{"formula": "spinel Yb2CdS4", "xc": "AM05", "theoretical band gap [eV]": 0.00, "lab value": "band gap 2.5 eV (spinel)"}
{"formula": "Ca4LaO(BO3)3", "sg": "Cm", "xc": "revPBE+D3", "volume [Å³ per atom]": 13.0, "lab value": "volume 13.01 Å³/atom (diffraction)"}
{"formula": "Na6Si3OS8", "sg": "P2_1/c", "xc": "GGA-PBE", "formation energy [eV per atom]": -1.21}
{"formula": "LaCuOTe", "sg": "P4/nmm", "xc": "r²SCAN+D4", "lattice constant a [Å]": 4.165, "lattice constant c [Å]": 9.310, "lab value": "a = 4.178 Å (single crystal, 153 K, single-crystal X-ray diffraction)"}